Calculated properties

As measured, OsB2 (Pmmn) has a Young's modulus of 410 GPa. When RuB2-type OsB2 is calculated with r2SCAN0, the effective isotropic shear modulus μ is 189 GPa, the Young's modulus of a randomly oriented polycrystal is 480 GPa, the polycrystalline Poisson's ratio ν is 0.269, the elastic modulus C11 is 640 GPa, the elastic modulus C12 is 180 GPa and the elastic modulus C13 is 129 GPa. When SnNiZr (F-43m) is measured, the shear modulus is 85 GPa (half-Heusler, isotropic polycrystal, printed as c44, RUS), the Young's modulus is 241.1 GPa (half-Heusler, polycrystal, hot-pressed, nanoindentation) and the Poisson's ratio is 0.249 (half-Heusler, polycrystal, RUS). We ran LAK on SnNiZr half-Heusler and found that its effective isotropic shear modulus μ is 76.4 GPa, its Young's modulus of a randomly oriented polycrystal is 189 GPa, its polycrystalline Poisson's ratio ν is 0.235, its elastic modulus C11 is 239 GPa, its elastic modulus C12 is 58.8 GPa and its elastic modulus C13 is 58.8 GPa. Measurements on ZrCaO3 (Pnma) find a Young's modulus of 180 GPa (ceramic). When orthorhombic ZrCaO3 (Pnma) is calculated with SCAN, the effective isotropic shear modulus μ is 95.7 GPa, the Young's modulus of a randomly oriented polycrystal is 241 GPa, the polycrystalline Poisson's ratio ν is 0.259, the elastic modulus C11 is 319 GPa, the elastic modulus C12 is 92.3 GPa and the elastic modulus C13 is 123 GPa. We ran B3LYP on CaTi2O4-type Cr2MgO4 and found that its effective isotropic shear modulus μ is 94.9 GPa, its Young's modulus of a randomly oriented polycrystal is 244 GPa, its polycrystalline Poisson's ratio ν is 0.288, its elastic modulus C11 is 394 GPa, its elastic modulus C12 is 104 GPa and its elastic modulus C13 is 66.9 GPa. When skutterudite RhAs3 is calculated with PBE0, the effective isotropic shear modulus μ is 90.3 GPa, the Young's modulus of a randomly oriented polycrystal is 222 GPa, the polycrystalline Poisson's ratio ν is 0.229, the elastic modulus C11 is 266 GPa, the elastic modulus C12 is 71.6 GPa and the elastic modulus C13 is 71.6 GPa. Experiment gives Sr (Fm-3m) a shear modulus of 6.03 GPa, a Young's modulus of 15.7 GPa, a Poisson's ratio of 0.284, a C11 of 14.7 GPa (single crystal, 298 K) and a C12 of 9.9 GPa (single crystal, 298 K). We ran BLYP on face-centered cubic Sr and found that its effective isotropic shear modulus μ is 6.43 GPa, its Young's modulus of a randomly oriented polycrystal is 16.1 GPa, its polycrystalline Poisson's ratio ν is 0.249, its elastic modulus C11 is 13.6 GPa, its elastic modulus C12 is 9.2 GPa and its elastic modulus C13 is 9.2 GPa. Experiment gives GaAgS2 (I-42d) a shear modulus of 19 GPa, a Young's modulus of 52 GPa, a Poisson's ratio of 0.37, a C11 of 87.9 GPa (tetragonal, single crystal, 298 K), a C12 of 56 GPa (average of published measurements) and a C13 of 59.2 GPa (tetragonal, single crystal, 298 K). We ran RPBE on chalcopyrite GaAgS2 and found that its effective isotropic shear modulus μ is 20.6 GPa, its Young's modulus of a randomly oriented polycrystal is 54.5 GPa, its polycrystalline Poisson's ratio ν is 0.323, its elastic modulus C11 is 71.3 GPa, its elastic modulus C12 is 41.7 GPa and its elastic modulus C13 is 42.8 GPa. As measured, SnTi2C (P63/mmc) has a shear modulus of 83.9 GPa, a Young's modulus of 207.4 GPa and a Poisson's ratio of 0.24. When SnTi2C MAX phase is calculated with vdW-DF3-opt2, the effective isotropic shear modulus μ is 97.1 GPa, the Young's modulus of a randomly oriented polycrystal is 238 GPa, the polycrystalline Poisson's ratio ν is 0.224, the elastic modulus C11 is 271 GPa, the elastic modulus C12 is 85.8 GPa and the elastic modulus C13 is 76.6 GPa.